Computed values

We ran DFT (PBE) on Ti₃PtSi₄ [Pm] (+1.5% biaxial strain in (010), no Poisson relaxation) and found that its density of electronic states g(E) within roughly 0.2 eV on either side of the Fermi level is 0.651 states/eV per atom, its E(ε) − E(0) is 5.816 meV/atom and its average of the two in-plane principal stresses (tension taken as positive) is 4.252 GPa.

We ran r2SCAN meta-GGA on CsNO [Amm2] and found that its density of electronic states g(E) within roughly 0.2 eV on either side of the Fermi level is 1.386 states/eV per atom and its average v_F is 1.771 10⁵ m/s.

When 1T-TiTe₂ ([11̄00] axis strained uniaxially by +1.2%) is calculated with revPBE, the density of electronic states g(E) within roughly 0.2 eV on either side of the Fermi level is 0.468 states/eV per atom and the average v_F is 4.498 10⁵ m/s.

When fluorite-type CoSi₂ is calculated with LDA+SOC, the density of electronic states g(E) within roughly 0.2 eV on either side of the Fermi level is 0.341 states/eV per atom and the average v_F is 7.509 10⁵ m/s.

When Pd₄GeSi [P6̄m2] (pressurized to 3 GPa) is calculated with DFT (PBE), the density of electronic states g(E) within roughly 0.2 eV on either side of the Fermi level is 0.497 states/eV per atom.

When Mn₂AlB₂ MAB phase is calculated with DFT-LDA, the density of electronic states g(E) within roughly 0.2 eV on either side of the Fermi level is 0.622 states/eV per atom, the spin polarisation of the electronic states near the Fermi level is 18.17 % and the max. atomic spin moment m_s is 0.295 Bohr magnetons. In the lab, it shows an ordered moment of 0.71 μB (for Mn, 1.6 K, neutron powder diffraction).

We ran WC on Co₆PtNi [P6̄m2] ([112̄0] axis strained uniaxially by +1%) and found that its density of electronic states g(E) within roughly 0.2 eV on either side of the Fermi level is 0.691 states/eV per atom, its spin polarisation of the electronic states near the Fermi level is -49.65 % and its max. atomic spin moment m_s is 1.736 Bohr magnetons.

When NbBGe2 [R3m] (at 20 GPa) is calculated with DFT (PBE), the density of electronic states g(E) within roughly 0.2 eV on either side of the Fermi level is 0.314 states/eV per atom and the average v_F is 6.690 10⁵ m/s.